When AlB2-type CrB$_{2}$ [P6/mmm] (+0.75% biaxial strain parallel to (11$\bar{2}$0)) is calculated with MACE-MPA-0 (machine-learned potential), the V/N is 7.6 Å^3/atom. As measured, unstrained CrB2 (P6/mmm) has a volume of 7.82 Å³/atom (diffraction). We ran GGA-PBEsol on PtAu$_{2}$ [C2/m] and found that its V/N is 16.3 Å^3/atom. We ran optB88-vdW on LaAgAs [P6$_{3}$/mmc] and found that its V/N is 24.5 Å^3/atom. When SrFe$_{2}$P$_{2}$ [I4/mmm] is calculated with DFT-LDA, the V/N is 15.4 Å^3/atom. When alpha-YC$_{2}$ (-1% biaxial strain parallel to (001)) is calculated with HSE, the V/N is 13.6 Å^3/atom. When unstrained YC2 (I4/mmm) is measured, the volume is 13.95 Å³/atom (diffraction). We ran PET-OMAD-S (machine-learned potential) on MgCd$_{2}$Se$_{3}$ [Cmc2$_{1}$] and found that its V/N is 27.5 Å^3/atom. When Ti$_{3}$RhMnCo [I4/mmm] is calculated with MACE-MPA-0 (machine-learned potential), the V/N is 13.7 Å^3/atom. When Hf$_{3}$MoW$_{2}$N$_{6}$ [R32] is calculated with PET-MAD-S 1.6 (machine-learned potential), the V/N is 12.6 Å^3/atom. We ran WC on VTi$_{2}$SiC$_{4}$ [P3m1] and found that its V/N is 11.9 Å^3/atom. When GaVO4 [Cmcm] is calculated with DFT-LDA, the V/N is 11.2 Å^3/atom. We ran GGA-PBEsol on Fe$_{2}$AlSi [P4/mmm] (-2.4% biaxial strain parallel to (100)) and found that its V/N is 10.5 Å^3/atom. When MgCd$_{5}$S$_{2}$Te$_{4}$ [P3m1] (under 3 GPa) is calculated with HISS, the V/N is 29.4 Å^3/atom. When Zn$_{4}$S$_{3}$Te [R3m] is calculated with r²SCAN+SOC, the V/N is 21.7 Å^3/atom. When K2Al2SeS3 [P1] is calculated with PET-MAD-S 1.6 (machine-learned potential), the V/N is 31.3 Å^3/atom. When CsBe4P3 [P4/mmm] (+2% uniaxial strain along [100]) is calculated with r²SCAN, the V/N is 17.4 Å^3/atom. When Al4AsSb3 [Pmm2] is calculated with HSE, the V/N is 27.6 Å^3/atom. We ran AM05 on Hf$_{2}$FeCu [Fm$\bar{3}$m] and found that its V/N is 15.5 Å^3/atom. We ran r²SCAN on BaLaNiO4 [I4mm] and found that its V/N is 13.7 Å^3/atom. When HfSnTe6Zr [#156] is calculated with rVV10, the V/N is 32.3 Å^3/atom. We ran r²SCAN on Co2NiCu3Sn6 [R-3] and found that its V/N is 17.6 Å^3/atom. When Zr$_{2}$Ge [I4/mcm] is calculated with HSE, the V/N is 19.9 Å^3/atom. We ran SevenNet-l3i5 (machine-learned potential) on BaPbF$_{6}$ [R$\bar{3}$] and found that its V/N is 16.4 Å^3/atom. In the lab, BaPbF6 (R-3m) shows a volume of 15.08 Å³/atom (diffraction). We ran HSE on MgInBi [F-43m] and found that its V/N is 29.3 Å^3/atom. We ran PBEsol+D3 on InGa$_{2}$Al$_{3}$P$_{6}$ [P$\bar{4}$m2] (under 1 GPa) and found that its V/N is 20.7 Å^3/atom. We ran HSE on Mo$_{5}$WH$_{6}$ [P$\bar{6}$2m] and found that its V/N is 8.6 Å^3/atom. We ran rev-vdW-DF2 on In$_{4}$Ga$_{2}$As$_{3}$Sb$_{3}$ [P3m1] and found that its V/N is 31.2 Å^3/atom. When CaAuO$_{2}$ [C2/m] is calculated with r²SCAN, the V/N is 14.1 Å^3/atom. We ran r²SCAN on NaCaScF6 [P3] and found that its V/N is 11.2 Å^3/atom. When Cu2Ga2SSeTe2 [#5] is calculated with r²SCAN, the V/N is 23.6 Å^3/atom. When Sr3PbS [Pm-3m] is calculated with SOGGA11, the V/N is 38.7 Å^3/atom. When NbVO$_{5}$ [P4/nmm] (under 3 GPa) is calculated with r²SCAN, the V/N is 13.0 Å^3/atom. When AuAg$_{3}$In$_{2}$ [Pm] is calculated with SevenNet-l3i5 (machine-learned potential), the V/N is 20.0 Å^3/atom.